Computed values

Calculations on V7FeO12 in Cm with PBE+U yield a lattice constant a of 10.45 Å, a lattice constant b of 7.608 Å, a lattice constant c of 7.499 Å and a β of the conventional cell of 133.5 °.
Calculations on Hg2MnAs2O9 in I4cm with PBE+U yield a lattice constant a of 9.145 Å and a lattice constant c of 10.94 Å.
With GGA-PBEsol, we obtain for ordered Ta0.2Nb0.8N in R-3m (pressure: 12 GPa) a lattice constant a of 3.064 Å, a lattice constant c of 37.47 Å, a density of 10.18 g/cm³, a mean distance to the nearest neighbour of 2.159 Å, a shortest distance from Ta to its first shell of neighbours of 2.149 Å and a longest distance from Ta to its first shell of neighbours of 2.149 Å.
With GGA-PBEsol, we obtain for MgHgH3F in Amm2 a lattice constant a of 3.072 Å, a lattice constant b of 6.518 Å, a lattice constant c of 7.134 Å, a density of 5.740 g/cm³ and a mean distance to the nearest neighbour of 1.896 Å.
Calculations on Zr2WTiSi4 in Pm (uniaxially strained by -2.4% along [100]) with r²SCAN yield a lattice constant a of 4.995 Å, a lattice constant b of 3.767 Å, a lattice constant c of 6.705 Å, a density of 6.935 g/cm³, a mean distance to the nearest neighbour of 2.511 Å and a shortest distance from Si to its first shell of neighbours of 2.392 Å.
With GGA-PBEsol, we obtain for LaBN2 in P-1 ((010) in-plane biaxial strain of +3%) a lattice constant a of 6.748 Å, a lattice constant b of 6.805 Å, a lattice constant c of 7.988 Å, a density of 5.759 g/cm³, a mean distance to the nearest neighbour of 1.716 Å and a shortest distance from La to its first shell of neighbours of 2.408 Å. As measured, LaBN2 (P-1) has a = 6.613, b = 6.87, c = 7.798 Å (diffraction, on the paper's own axes).
With GGA-PBE, we obtain for 21R-carborundum ((0001) in-plane biaxial strain of +1.6%) a lattice constant a of 3.145 Å, a lattice constant c of 52.98 Å, a density of 3.082 g/cm³, a mean distance to the nearest neighbour of 1.902 Å, a shortest distance from Si to its first shell of neighbours of 1.900 Å and a longest distance from Si to its first shell of neighbours of 1.920 Å. Experimentally, unstrained SiC (21R, R3m) has a = 3.08, c = 52.89 Å. Experimentally, unstrained SiC (hexagonal, P63mc) has a density of 3.2 g/cm³ (300 K).
Calculations on TiMoCo6 in P-6m2 with GGA-PBEsol yield a lattice constant a of 5.013 Å, a lattice constant c of 4.035 Å, a density of 9.405 g/cm³ and a mean distance to the nearest neighbour of 2.435 Å.
Calculations on ordered GaP0.5As0.5 in P3m1 with GGA-PBEsol yield a lattice constant a of 3.910 Å, a lattice constant c of 6.450 Å, a density of 4.771 g/cm³ and a mean distance to the nearest neighbour of 2.383 Å.
With PBE+U, we obtain for Ca2TmMn4O8 in Amm2 a lattice constant a of 3.645 Å, a lattice constant b of 4.015 Å and a lattice constant c of 28.27 Å.
Calculations on AgCrP2Se6 in C2 with rev-vdW-DF2 yield a lattice constant a of 6.332 Å, a lattice constant b of 10.97 Å, a lattice constant c of 6.970 Å, a density of 4.981 g/cm³, a mean distance to the nearest neighbour of 2.327 Å and a β of the conventional cell of 106.7 °.
With r²SCAN, we obtain for Ti2Si3C5 in R3m ((0001) in-plane biaxial strain of -2.4%) a lattice constant a of 3.094 Å, a lattice constant c of 39.84 Å, a density of 3.620 g/cm³, a mean distance to the nearest neighbour of 1.904 Å, a shortest distance from C to its first shell of neighbours of 1.863 Å and a longest distance from C to its first shell of neighbours of 2.093 Å.
With r²SCAN, we obtain for SrZn2Sb2 in P-3m1 a lattice constant a of 4.514 Å, a lattice constant c of 7.737 Å, a density of 5.617 g/cm³ and a mean distance to the nearest neighbour of 2.837 Å. In experiments on it, a = 4.5, c = 7.716 Å (diffraction).
Calculations on ordered In0.5Al0.5YN2 in P3m1 ((0001) in-plane biaxial strain of -0.5%) with GGA-PBEsol yield a lattice constant a of 3.579 Å, a lattice constant c of 11.05 Å, a density of 5.087 g/cm³, a mean distance to the nearest neighbour of 2.081 Å, a shortest distance from In to its first shell of neighbours of 2.167 Å and a longest distance from In to its first shell of neighbours of 2.170 Å.
With GGA-PBE, we obtain for RuCo5Cu in P-6m2 a lattice constant a of 2.556 Å, a lattice constant c of 28.54 Å, a density of 9.449 g/cm³ and a mean distance to the nearest neighbour of 2.487 Å.
Calculations on ordered Sc0.8Al0.2N in I4/mmm (pressure: 2.5 GPa) with GGA-PBE yield a lattice constant a of 3.141 Å, a lattice constant c of 22.00 Å, a density of 4.237 g/cm³, a mean distance to the nearest neighbour of 2.142 Å, a shortest distance from N to its first shell of neighbours of 2.069 Å and a longest distance from N to its first shell of neighbours of 2.298 Å.